First-principles data

With r2SCAN, we obtain for CaO6Cl2 (space group C2/c) (remark: doubtful) an E_f of -0.80 eV per atom. In experiments on CaO6Cl2 (phase not stated), the formation enthalpy is -757 kJ/mol (single crystal, 298 K). Calculations on tetragonal BaMoO4 with r2SCAN yield an E_f of -2.80 eV per atom. In experiments on BaMoO4 (I41/a), the formation enthalpy is -1550 kJ/mol (scheelite, tetragonal, powder, 298.15 K, solution calorimetry). Calculations on MgCd5S4Te2 (space group P3m1) with MACE-MPA-0 (machine-learned potential) yield an E_f of -0.64 eV per atom. With PBEsol, we obtain for MnNi5Cu2 (space group I4/mmm) (at 8 GPa) a ΔV/V of -3.804 %. Calculations on cubic double perovskite Sr2AlNbO6 (+2.25% biaxial strain in the (111) plane) with HSE06 (remark: doubtful: the result may have an error that comes from the set-up or the analysis) yield an electron effective mass m* of 0.90 m0. Calculations on Ti2MnPt2CoAl2 (space group C2) with PET-OMat-S (machine-learned potential) (remark: not the ground state) yield a bulk modulus B of 177 GPa. With optPBE-vdW, we obtain for L12 TiPd3 (space group Pm-3m) an average DOS within approximately ±0.2 eV of the Fermi level of 0.682 states/eV per atom and a mean Fermi velocity ⟨vF⟩ of 1.947 10⁵ m/s. Calculations on ScBi3Ru2O9 (space group C2/m) (at 5 GPa) with PBEsol yield an average DOS within approximately ±0.4 eV of the Fermi level of 0.457 states/eV per atom, a spin polarisation in the vicinity of the Fermi level of -24.79 % and a maximum atom-resolved spin moment of 0.556 μ_B. Calculations on InAl4BAs6 (space group Cm) with LDA yield an E_f of -0.22 eV per atom. With r2SCAN, we obtain for Al2SeS (space group P2/m) an E_f of -0.87 eV per atom. Calculations on Ge4SSeTe2 (space group C2/m) with PBEsol yield an E_f of -0.17 eV per atom. With HSE12s, we obtain for ScTe4 (space group P4/mcc) a calculated band-gap energy of 0.00 eV. With SevenNet-0 (machine-learned potential), we obtain for BeAu2GeO4 (space group I-4) (remark: without LO-TO splitting) a highest phonon wavenumber at q = 0 (without LO–TO splitting) of 773 1/cm. With MACE-MPA-0 (machine-learned potential), we obtain for KH2PO3Te (space group Cm) a Hill-averaged shear modulus GH of 5.32 GPa, a Hill Young's modulus EH of 14.63 GPa, a polycrystalline Poisson's ratio ν (Hill average) of 0.375, a polycrystalline P-wave velocity of 3.092 km s⁻¹, a shear sound speed (polycrystalline) of 1.381 km s⁻¹ and a Debye temperature from elastic constants of 175.6 K. With mBJ, we obtain for Pb3ZrTiSnO9 (space group Cm) (-1.5% biaxial strain in the (010) plane, other dimensions held) (remark: doubtful) an electron effective mass m* of 2.07 m0. With r²SCAN+D3(BJ), we obtain for RbLiSe (space group P4/nmm) a volume per atom of 25.9 Å³ per atom.